DFT results

| Compound | Symmetry | System | experimental value | Functional | Remark | Result |
|---|---|---|---|---|---|---|
| half-Heusler DyNiSb | - | - | - | HSE06, corrected for spin-orbit coupling | - | E_f -1.1 eV atom⁻¹ |
| fluorite-type mercuric fluoride | - | - | formation enthalpy = -405 kJ/mol (298 K) | rev-vdW-DF2 | - | E_f -1.5 eV atom⁻¹ |
| Ni3Si | Pm-3m | - | - | r2SCAN0 | - | cell volume per atom 10 Å^3/atom |
| cubic yttrium hexaboride | Pm3̄m | - | bulk modulus = 165.9 GPa (cubic CaB6-type, 300 K, synchrotron X-ray diffraction in diamond anvil cell) | vdW-DF3-opt2 | - | B0 175 GPa |
| orthorhombic titanium monoboride | Pnma | - | volume = 10.67 Å³/atom (diffraction) | PET-MAD (a learned potential that was trained on r2SCAN), at its own relaxed structure and not DFT's | - | cell volume per atom 11 Å^3/atom |
| A15 V₃Ir | Pm3̄n | - | - | OFR2 | - | E_f -0.5 eV atom⁻¹ |
| YBCO (Ba2YCu3O7) | - | - | formation enthalpy = -2660 kJ/mol (solution calorimetry) | optB86b-vdW | - | E_f -2.0 eV atom⁻¹ |
| tetragonal diiron arsenide | P4/nmm | - | - | r2SCAN+rVV10 | - | E_f 0.0 eV atom⁻¹ |
| NaAl11O17 | P63/mmc | - | volume = 10.53 Å³/atom (diffraction) | BEEF-vdW | - | cell volume per atom 11 Å^3/atom |
| cubic thorium dioxide | Fm3̄m | geometry: r2SCAN | band gap = 5.4 eV (fluorite (cubic), single crystal, spectroscopic ellipsometry) | G0W0 from r2SCAN | - | theoretical band-gap energy 6.8 eV |
| titanium tin carbide MAX phase | - | - | bulk modulus = 152 GPa (211 MAX phase, hexagonal, powder, 300 K, high-pressure synchrotron XRD in DAC) | DFT-PBE | - | B0 135 GPa |
| orthorhombic manganese sulfate | Cmcm | - | formation enthalpy = -1066 kJ/mol, or -1.841 eV/atom (powder, 298.15 K, calorimetry) | r2SCAN+D4 | - | E_f -1.8 eV atom⁻¹ |
| cubic Laves phase TmPt₂ | - | - | - | SCAN | - | E_f -1.3 eV atom⁻¹ |
| monoclinic BaGa₂Si₂O₈ | C2/c | - | volume = 14.71 Å³/atom (diffraction) | DFT-PBE | - | cell volume per atom 15 Å^3/atom |
| orthorhombic titanium oxybromide | Pmmn | - | - | DFT-r2SCAN | in its own antiferromagnetic order | magnetization M 0.0 μ_B/atom |
| orthorhombic CsBi₃Se₅ | Pnma | using the r2SCAN-rVV10 relaxed structure | - | DD-r2SCANH with r2SCAN's spin-orbit coupling | - | theoretical band-gap energy 1.1 eV |
| orthorhombic Ba₂YInSe₅ | Cmc2₁ | - | - | DFT-r2SCAN | - | E_f -1.9 eV atom⁻¹ |
| cadmium chromium sulfide thiospinel | - | - | ordered moment = 3 μB (normal cubic spinel, single crystal, for Cr, 2 K, SQUID magnetometry) | rVV10 | - | spin moment per Cr atom 2.70 Bohr magnetons |
| LaCoGe3 | I4mm | - | - | PBE+D3 | - | longitudinal sound speed 4.94 km/s; shear wave velocity 2.82 km/s; Debye temperature θD 354 K |
| orthorhombic barium hydride | - | - | formation enthalpy = -40.9 kcal/mol (298 K) | MS2 | - | E_f -0.6 eV atom⁻¹ |
| Cs3Bi2Br9 | P-3m1 | - | band gap = 2.54 eV (undoped) | r2SCAN-L | - | theoretical band-gap energy 2.8 eV |
| orthorhombic magnesium niobate | Pbcn | - | formation enthalpy = -2576 kJ/mol (powder, DSC heat of reaction of MgO with Nb2O5) | DFT-HSE06 | - | E_f -2.8 eV atom⁻¹ |
| fluorite-type strontium chloride | Fm3̄m | - | C44 = 9.72 GPa | revPBE | - | elastic tensor component C33 60.8 GPa; elastic tensor component C44 6.8 GPa; elastic tensor component C66 6.8 GPa |
| TbN | Fm-3m | - | bulk modulus = 176 GPa (high-pressure X-ray powder diffraction to 43 GPa) | DFT-HSE06 | - | B0 171 GPa |
| orthorhombic indium(III) telluride | Imm2 | using the r2SCAN-rVV10 relaxed structure | In2Te3 (α, F-43m): band gap = 1.2 eV (0 K) | r2SCAN+rVV10 with independent particles and HSE06's gap, where absorption reaches 1 per μm | - | theoretical optical band gap 1.31 eV |
| tetragonal titanium beryllide | - | - | - | DFT-r2SCAN | - | cell volume per atom 9 Å^3/atom |
| orthorhombic barium chromate | Pnma | geometry: r2SCAN | band gap = 2.63 eV (powder, UV-visible diffuse reflectance) | DD-r2SCANH with spin-orbit coupling | - | theoretical band-gap energy 5.8 eV |
| B11 TiAu | - | - | - | rev-vdW-DF2 | - | E_f -0.5 eV atom⁻¹ |
| PbFCl-type lanthanum oxychloride | - | - | - | HSE06+D3 | - | theoretical direct band gap 5.62 eV |
| hcp Tm | P63/mmc | - | a = 3.53, c = 5.58 Å (hcp) | rev-vdW-DF2 | - | cell parameter a 3.517 angstrom; length of lattice vector c 5.459 angstrom |
| rock-salt magnesium sulfide | - | - | - | r2SCANh | - | elastic tensor component C33 153 GPa; elastic tensor component C44 60.9 GPa; elastic tensor component C66 60.9 GPa |
| tetragonal TlAgTe₂ | I4̄m2 | - | formation enthalpy = -62.1 kJ/mol, or -0.1609 eV/atom (298 K, EMF) | revPBE | - | E_f 0.0 eV atom⁻¹ |